Computed values

r²SCAN+rVV10 predicts that MnNi3Be4 in I4/mmm has a volume of 9.0 Å³/atom.

Experimentally, NiAs2 (Pa-3) has a volume of 16.01 Å³/atom (diffraction). r2SCAN predicts that pyrite-type nickel diarsenide has a volume of 15.8 Å³/atom.

r²SCAN+rVV10 gives Cu2ICl in P-4m2 a volume of 22.7 Å³/atom.

HSEsol gives indium oxide chloride in Pmmn a volume of 20.4 Å³/atom.

r²SCAN+rVV10 predicts that LiFe2RuO6 in R3 has a volume of 9.8 Å³/atom.

r²SCAN+U+rVV10 predicts that WCl4 in P-1 has a volume of 24.5 Å³/atom.

In experiments on NiAl (Pm-3m), the volume is 11.96 Å³/atom (diffraction). PBEsol predicts that B2 nickel monoaluminide in Pm-3m has a volume of 11.7 Å³/atom.

r2SCAN predicts that AgAsSeS in Pc has a volume of 22.6 Å³/atom.

r²SCAN+U+rVV10 predicts that Be3Mn2O5 in Cmc21 has a volume of 8.8 Å³/atom.

r²SCAN+rVV10 predicts that BaSrCl4 in Pmn21 has a volume of 27.2 Å³/atom.

As measured, CaFeO2 (P4/mmm) has a volume of 12.69 Å³/atom (diffraction). r²SCAN+U+rVV10 gives CaFeO2 in P-421m a volume of 12.6 Å³/atom.

r²SCAN+U predicts that MgMnTi2O6 in R3 has a volume of 10.6 Å³/atom.